| Crystal | Symmetry | Method | Calculated band gap [eV] | observed |
|---|---|---|---|---|
| GaSiTe₃ | P-31m, No. 162 | HSE06+D3 | 0.34 | - |
| LaCuSe2 | P21/c | DFT-HSE06 | 1.72 | - |
| cristobalite-like GeSe₂ | I-42d, No. 122 | DD-RSH-CAM with spin-orbit coupling | 2.67 | GeSe2 (amorphous): optical gap 2.2 eV (optical absorption) |
| Ba2MnO3 | C2/c | r2SCAN+U | 2.74 | - |
| copper indium selenide CuIn₃Se₅ | P1, No. 1 | DFT-HSE06 | 1.18 | CuIn3Se5 (phase not stated): band gap 1.21 eV (298 K) |
| alpha-cristobalite GeO2 | P41212 | DFT-HSE06 | 5.45 | GeO2 (rutile, P42/mnm): band gap 4.68 eV |
| Ti4Al | Imma | DFT-r2SCAN | 0.00 | - |
| GaLa₃OS₅ | Pnma, No. 62 | DFT-r2SCAN | 1.50 | band gap 2.3 eV (diffuse reflectance) |
| Y5As4Te | Immm | r2SCAN+rVV10 | 0.00 | - |
| Cu2CdSnTe3S | Cm | DFT-HSE06 | 0.69 | - |
| Zr2NiAs | P21/m | DFT-r2SCAN | 0.00 | - |
| potassium thallium gadolinium iodide K₂TlGdI₆ | R3, No. 146 | DFT-HSE06 | 3.83 | - |